Calculated properties

formula	symmetry	case	theory	remark	result	measured
rhombohedral HgTe$_2$Zn	R3m	-	Stillinger-Weber (force field)	-	average volume per atom 30.9 Å³ per atom	-
Cd3ZnSe4	P3m1	+1.5% uniaxial strain along [11-20]	DFT-PBEsol	-	average volume per atom 26.7 Å³ per atom	-
tetragonal O$_2$SnZn	P4/mmm	-	DFT-PBE	-	lowest Γ-point phonon frequency excluding acoustic modes (imaginary reported as negative) -186.1 cm⁻¹	-
4H-SiC	P63mc	+3.6% shear strain between [11-20] and [1-100]	DFT-PBEsol	-	average nearest-neighbor distance 1.875 angstrom; minimum first-shell distance around C 1.874 angstrom; distance from C to its farthest first-shell neighbor 1.899 angstrom	-
hexagonal CuHf$_5$Sn$_3$	P6$_3$/mcm	+2% (0001) biaxial strain	WC	-	DOS near E$_F$ (about ±0.4 eV) 0.720 states/eV per atom	-
monoclinic CoFeMnNi	P2/m	-0.75% (001) biaxial strain	DFT-PBE	-	net spin moment 1.22 μB/atom	unstrained CoFeMnNi (fcc, Fm-3m): saturation moment per atom = 0.19 μB (as-cast, not at 0 K)
Li6CaCl8	Fm-3m	-	DFT-PBEsol	-	crystallographic density D$_x$ 2.180 g/cm3; average nearest-neighbor distance 2.595 angstrom; lattice constant a 10.36 angstrom; average distance from the Ca site to its 6 nearest neighbors 2.645 angstrom	-
marcasite-type OsSb$_2$	-	-1% [100] uniaxial strain	DFT-PBEsol	-	electron effective mass m* 0.71 m0	-
BiI3	-	sheet	DFT-PBE	without LO-TO splitting	highest Γ-point phonon frequency 142 cm⁻¹	-
CrFeSi	P21/m	-	DFT-PBE	-	formation energy per atom -0.27 eV/atom	-
orthorhombic As$_3$Ga$_2$In	Imm2	external pressure of 1 GPa	GFN1-xTB (tight binding)	-	G$_H$ 24.26 GPa; modulus of elasticity (Hill average) 64.75 GPa; Hill-averaged Poisson ratio 0.334; v$_L$ (polycrystal) 4.202 km s⁻¹; transverse sound velocity v$_t$ of the polycrystalline aggregate 2.097 km s⁻¹; Debye temperature from elastic wave velocities 242.7 K	-
cubic CuNi	Pm$\bar{3}$m	-	vdW-DF-C09	doubtful: it includes the strain energy of another functional's geometry	formation energy per atom 0.09 eV/atom	-
cubic perovskite SrNbO3	Pm-3m	-	DFT (LDA)	-	average volume per atom 12.7 Å³ per atom	SrNbO3 (Pnma): volume = 13.07 Å³/atom (diffraction)
hcp Ag	P63/mmc	+1.5% biaxial strain in the (0001) plane, other dimensions held	AM05	-	DOS near E$_F$ (about ±0.2 eV) 0.298 states/eV per atom; avg. Fermi velocity v$_F$ 13.05 10⁵ m/s	-
CuNi2O3	Cmmm	-	DFT-PBE	-	net spin moment 0.60 μB/atom	-
monoclinic Cu$_4$Ga$_3$InO$_8$	C2/m	+0.8% (001) biaxial strain	DFT (LDA)	-	computed E$_g$ (direct) 0.906 eV	-
monoclinic Nb$_2$O$_5$	Cm	-	DFT-PBE	-	computed energy band gap 2.53 eV	Nb2O5 (phase not stated): band gap = 3.48 eV
Si3As4	P-43m	-	DFT (LDA)	-	C44 49.07 GPa; Hill-averaged Poisson ratio 0.241; v$_L$ (polycrystal) 5.244 km s⁻¹; transverse sound velocity v$_t$ of the polycrystalline aggregate 3.061 km s⁻¹; Debye temperature from elastic wave velocities 364.8 K	-
HfNb4C2N3	R3m	-	DFT-r2SCAN	-	average volume per atom 11.2 Å³ per atom	-
trigonal AlGaInP$_3$	P3m1	-	DFT-PBEsol	-	computed E$_g$ (direct) 1.056 eV	-
CaMgAsI	Pmm2	-	AM05	-	computed energy band gap 1.11 eV	-
SrCaZr2O6	P4/mmm	-	LAK	-	formation energy per atom -3.53 eV/atom	-
monoclinic Ge$_3$N$_8$Si$_3$	C2	-3% (001) biaxial strain	MACE-MPA-0 (machine-learned potential)	-	average volume per atom 10.3 Å³ per atom	-
trigonal SSe$_3$Zr$_2$	P3m1	-	r2SCAN+rVV10	-	computed E$_g$ (direct) 1.191 eV	-
cubic AuCu$_2$Sn	Fm$\bar{3}$m	-	DFT-r2SCAN	-	formation energy per atom 0.05 eV/atom	-
PbBi2TiO6	R3	-1% biaxial strain in the (0001) plane	DFT-r2SCAN	-	direction-averaged hole mass m$_h$ (harmonic mean) 0.974 m0; strain energy E$_s$ 1.957 meV/atom; mean in-plane stress σ$_∥$ (positive = tensile) -2.005 GPa	-
zinc-blende InP	-	-1% (001) biaxial strain	GFN1-xTB (tight binding)	-	strain energy E$_s$ 1.294 meV/atom; mean in-plane stress σ$_∥$ (positive = tensile) -0.786 GPa	-
CoFe2Ni	Pmm2	-	DFT-PBE	-	crystallographic density D$_x$ 8.383 g/cm3; average nearest-neighbor distance 2.491 angstrom; lattice constant a 2.491 angstrom; b 3.587 angstrom; length of lattice vector c 5.084 angstrom; average distance from the Fe site to its 12 nearest neighbors 2.529 angstrom	-
Pb3HfTiO7	I4mm	-	DFT-PBEsol	-	formation energy per atom -2.22 eV/atom	-
LiAg3	I4/mmm	-	DFT-r2SCAN	-	DOS near E$_F$ (about ±0.2 eV) 0.280 states/eV per atom; avg. Fermi velocity v$_F$ 11.24 10⁵ m/s	-
4H-ZnS	P63mc	-0.75% biaxial strain in the (0001) plane	DFT-PBEsol	-	electron effective mass m* 0.17 m0	unstrained ZnS (phase not stated): electron mass = 0.28 m_e (300 K)
cubic Co	Fm$\bar{3}$m	AFM, alternating (111) planes	DFT-PBE	-	DOS near E$_F$ (about ±0.4 eV) 2.119 states/eV per atom; max. atomic spin moment m$_s$ 0.000 μ_B	Co (cubic close-packed (fcc), nanocrystalline, Fm-3m): ordered moment = 1.8 μB (film, 21.6 nm, for Co, 300 K, SQUID magnetometry)